compound	symmetry	case	theory	volume per atom [Å^3/atom]	measured
ordered Si0.25Ge0.75	P3m1	under biaxial strain of -1.5% in the (0001) plane	Tersoff (force field)	21.4	-
Li3NbS3Se	R3m	-	DFT-HSE06	28.8	-
Mg2Cu	P-3m1	-	DFT-r2SCAN	18.3	Mg2Cu (Fddd): volume = 18.22 Å³/atom (diffraction)
Ba2SbSnAs	P21/m	-	DFT-PBEsol	37.4	-
As3Al5N7P	P3m1	-	DFT-r2SCAN	14.3	-
Nb3MnFe2	P4/mmm	-	DFT-r2SCAN	14.4	-
LaCoIr	Imma	at 5 gigapascals	DFT-PBEsol	16.5	-
Cu2HgGeSe2Te2	Amm2	+2.4% [100] uniaxial strain	GAM	29.0	-
TiMo3	Fm-3m	+1% biaxial strain in the (111) plane	DFT-r2SCAN	15.7	-
ZrFeSi	P4/nmm	-	DFT-HSE06	15.2	-
Ag8CuSn3	P3m1	at 1 GPa	HSE06+D3(BJ)	18.1	-
Sc5Cu4Al	P4/mmm	-	PET-OMat-S (machine-learned potential)	17.6	-